Compound & Symmetry & Case & Theory & Volume [Å^3/atom] & measured \\
\hline
Bi₂O₃ & Pnma & - & r2SCAN meta-GGA & 18.4 & Bi2O3 (P-421c): volume 16.91 Å³/atom (diffraction) \\
SrTiCu & I4/mmm & - & r2SCAN meta-GGA & 28.2 & - \\
GaGe₃N₅ & Pna2₁ & - & r2SCAN meta-GGA & 12.3 & - \\
Hf11N12 & R-3m & - & r2SCAN meta-GGA & 12.0 & - \\
Fe₂SiO₃Se & I4/mmm & - & r2SCAN+rVV10 & 15.8 & - \\
SrCdS2 & P63mc & - & r2SCAN meta-GGA & 27.1 & - \\
CuAl₂SbO₆ & C2/m & - & r2SCAN+rVV10 & 10.4 & - \\
CaMnHf₂Se₆ & C2/m & - & r2SCAN meta-GGA & 26.3 & - \\
Ni2In2O5 & P2/c & - & r2SCAN+U & 11.2 & - \\
YCu₅S₄ & P2₁/c & - & r2SCAN+rVV10 & 16.6 & - \\
VF₄ & P2₁/c & - & r2SCAN meta-GGA & 12.8 & volume 12.83 Å³/atom (diffraction) \\
LaMnHfO₅ & Pna2₁ & - & r2SCAN+U & 13.2 & - \\
SrRh₂Ge₄ & Pm & - & r2SCAN meta-GGA & 20.3 & - \\
Li₂MgCdHfO₅ & Cm & - & r2SCAN meta-GGA & 10.4 & - \\
Al₂VO₄ & Pmmn & - & HSE06 hybrid DFT & 9.5 & - \\
klockmannite CuSe & P6₃/mmc & - & r2SCAN+rVV10 & 19.6 & volume 19.31 Å³/atom (diffraction) \\
ZrRuF₈ & P-1 & no spin & r2SCAN+rVV10 & 12.8 & - \\
SrBiNbO₅ & Pnma & - & r2SCAN+rVV10 & 13.8 & - \\
TlBiSe₂ & R-3m & - & r2SCAN+rVV10 & 29.5 & - \\
Sb₂Se₃ & P31m & - & optB86b-vdW & 32.6 & Sb2Se3 (Pnma): volume 26.92 Å³/atom (diffraction) \\
Ba₃La₂Sb₄ & P4₁ & - & r2SCAN meta-GGA & 38.3 & - \\
Y₄GaN₅ & Cmc2₁ & - & r2SCAN meta-GGA & 14.2 & - \\
Ru₂SiO₇ & P2₁ & - & r2SCAN+rVV10 & 12.0 & - \\
ZnBe₃Mo₄N₈ & Pm & - & DFT (PBEsol) & 9.1 & - \\
Ag₂TaSbO₆ & R3 & - & r2SCAN+rVV10 & 13.5 & - \\
YMnCoSi₂ & I-4m2 & - & r2SCAN meta-GGA & 15.4 & - \\
FeCu & P4/mmm & - & r2SCAN meta-GGA & 11.8 & - \\
MnScVO5 & C2/c & - & r2SCAN+U & 13.3 & - \\
MnFeSe₂I & C2/m & - & r2SCAN+rVV10 & 25.9 & - \\
Y₂Mn₃P₄ & C2/m & - & r2SCAN+rVV10 & 19.0 & - \\
AgNbO₃ & C2/m & - & r2SCAN meta-GGA & 14.2 & AgNbO3 (Pbcm): volume 12.15 Å³/atom (292 K, diffraction) \\
MgFeGa & C2/m & - & r2SCAN meta-GGA & 15.4 & - \\